Formula  Symmetry  System  Theory  Remark  Result  experimental value
GeBrF3  No. 36  -  rev-vdW-DF2  -  density 3.20 g/cm3; energy relative to the most stable decomposition products 4 meV atom⁻¹  -
strontium uranium fluoride SrUF6  No. 84  -  r²SCAN+rVV10  -  total magnetic moment per atom 0.0 μB/atom  -
iron chromium oxide FeCrO3  No. 12  -  r²SCAN+U  -  calculated E_g (direct) 2.38 eV  FeCrO3 (alloy, R-3c): band gap = 1.67 eV (diffuse reflectance at room temperature)
BaPoO3  No. 167  -  DFT (r2SCAN)  -  formation energy from the elements -2.0 eV/atom  -
KVO(SO4)2  No. 19  -  DFT (r2SCAN)  -  mean atomic volume 14 Å³ per atom  volume = 13.48 Å³/atom (diffraction)
Fe3Sb2O10  No. 5  -  r²SCAN+U  -  density 5.85 g/cm3; energy relative to the most stable decomposition products 107 meV atom⁻¹  -
cesium silver chloride CsAgCl2  No. 122  -  DFT (r2SCAN)  -  mean atomic volume 31 Å³ per atom  CsAgCl2 (Cmcm): volume = 29.84 Å³/atom (diffraction)
intermetallic Sc2MgBe  No. 225  -  DFT (r2SCAN)  -  formation energy from the elements 0.1 eV/atom  -
Rb2NaIrF6  Fm-3m  -  hybrid DFT (HSE06)  -  calculated E_g (direct) 4.58 eV  -
Ti2O3  C2/m  -  DFT-PBEsol  -  formation energy from the elements -3.0 eV/atom  Ti2O3 (R-3c): formation enthalpy = -1520.8 kJ/mol, or -3.1525 eV/atom (298 K)
NaCl-type strontium monotelluride  -  -  DFT (r2SCAN)  -  density 4.74 g/cm3; cohesion energy 4.07 eV/atom  density = 4.83 g/cm³ (rock-salt), cohesive energy = 165 kcal/mol
calcium rhodium silicide CaRh3Si2  No. 74  without spin polarization  DFT (r2SCAN)  -  density 7.07 g/cm3; cohesion energy 5.62 eV/atom; DOS at the Fermi level 0.344 per eV per atom  -
thorium plutonium telluride ThPuTe2  No. 225  -  DFT (r2SCAN)  the magnetic order is undecided  total magnetic moment per atom 0.0 μB/atom  -
B2 PdAl  No. 221  without spin polarization  DFT-PBE  -  mean atomic volume 15 Å³ per atom  -
MgXeF4  No. 123  -  DFT-PBE  -  mean atomic volume 22 Å³ per atom  -
potassium mercury selenide K2HgSe4  No. 122  -  DFT (r2SCAN)  -  calculated electronic band gap 1.7 eV  -
lithium hexafluorophosphate  No. 102  -  DFT (r2SCAN)  -  calculated electronic band gap 9.0 eV  -
barium thulium oxide Ba3Tm2O6  No. 166  -  DFT (r2SCAN)  -  mean atomic volume 19 Å³ per atom  -
elemental bromine  No. 141  -  r²SCAN+D3  -  total magnetic moment per atom 0.0 μB/atom  -
intermetallic LiRh  No. 187  -  r²SCAN+rVV10  the magnetic order is undecided  total magnetic moment per atom 0.0 μB/atom  -
Sc(OH)2Br  No. 2  -  r²SCAN+rVV10  -  calculated E_g (direct) 4.03 eV  -
(SO2)(SCl3)(SO3Cl)  No. 1  -  hybrid DFT (HSE06)  -  calculated electronic band gap 3.9 eV  -
strontium ruthenium oxide SrRu2O6  No. 162  -  r²SCAN+rVV10  -  total magnetic moment per atom 0.0 μB/atom  -
MnPO4  I-4  -  r²SCAN+U  -  density 3.15 g/cm3; energy relative to the most stable decomposition products 84 meV atom⁻¹  MnPO4 (purpurite, Pnma): density = 3.4 g/cm³